Calculated properties

At the r2SCAN+U level, La2CoHfO6 (space group P21/c, monoclinic) (remark: without LO-TO splitting) shows a top optical phonon of 692 cm-1.
According to r²SCAN, NdHfGeTaO8 (space group C2, monoclinic) (remark: without LO-TO splitting) has a top optical phonon of 804 cm-1.
At the r²SCAN level, HfZr3O8 (space group I-42m) (remark: without LO-TO splitting) shows a top optical phonon of 708 cm-1.
According to r²SCAN, LaTaO4 (space group Pna21) (remark: without LO-TO splitting) has a top optical phonon of 882 cm-1. Experiment gives LaTaO4 (P21/c) a highest zone-centre phonon of 832 cm⁻¹ (polycrystal, 97.5% dense, infrared reflectivity fit).
According to HSE, pyrochlore La2Zr2O7 (remark: without LO-TO splitting) has a top optical phonon of 747 cm-1.
According to r²SCAN, NdYAl2O6 (space group P21/m, monoclinic) (remark: without LO-TO splitting) has a top optical phonon of 753 cm-1.
At the r²SCAN level, CaYMgTaO6 (space group Pc, monoclinic) (remark: without LO-TO splitting) shows a top optical phonon of 773 cm-1.
At the r2SCAN+U level, Tl4WO5 (space group I4) (remark: without LO-TO splitting) shows a top optical phonon of 752 cm-1.
At the r²SCAN level, pyrochlore Lu2Ge2O7 (space group Fd-3m) (remark: without LO-TO splitting) shows a top optical phonon of 783 cm-1.
At the r²SCAN level, Ba5Sr2O5(O2)2 (space group I4/mmm, tetragonal) (remark: without LO-TO splitting) shows a top optical phonon of 940 cm-1.
At the r²SCAN level, WSb2O6 (space group P21/c, monoclinic) (remark: without LO-TO splitting) shows a top optical phonon of 984 cm-1. Measurements on WSb2O6 (P-1) find a highest zone-centre phonon of 884 cm⁻¹ (nanostructure, 295 K, Raman).
According to r²SCAN, KHg4Ga5S12 (space group P1, triclinic) (remark: without LO-TO splitting) has a top optical phonon of 377 cm-1.
At the HSE level, LuHfTaO6 (space group Pc, monoclinic) (remark: without LO-TO splitting) shows a top optical phonon of 860 cm-1.
At the HSE level, LaBO3 (space group Pnma, orthorhombic) (remark: without LO-TO splitting) shows a top optical phonon of 1407 cm-1.
According to HSE, Hf2ZrO6 (space group P21/c) (remark: without LO-TO splitting) has a top optical phonon of 809 cm-1.
At the HSE level, Mg3Al4O9 (space group P-1, triclinic) (remark: without LO-TO splitting) shows a top optical phonon of 816 cm-1.
According to r2SCANh, Ag15Ge2P15N32 (space group P1, triclinic) (remark: without LO-TO splitting) has a top optical phonon of 1155 cm-1.
According to r²SCAN, Sr2BiScO6 (space group P21/c, monoclinic) (remark: without LO-TO splitting) has a top optical phonon of 695 cm-1.
According to r²SCAN, Zn4Ti3Ge3O16 (space group P1, triclinic) (remark: without LO-TO splitting) has a top optical phonon of 804 cm-1.
At the r²SCAN level, AlSF (space group P42/mmc, tetragonal) (remark: without LO-TO splitting) shows a top optical phonon of 628 cm-1.
According to HSE, Y2MgGeO6 (space group P21/c) (remark: without LO-TO splitting) has a top optical phonon of 699 cm-1.
According to r²SCAN, Nd3GdAl4O12 (space group Pm, monoclinic) (remark: without LO-TO splitting) has a top optical phonon of 768 cm-1.
According to HSE, orthorhombic ZnTa2O6 (remark: without LO-TO splitting) has a top optical phonon of 907 cm-1.
According to HSE, calcium ferrite-type CaAl2O4 (space group Pnma, orthorhombic) (remark: without LO-TO splitting) has a top optical phonon of 800 cm-1.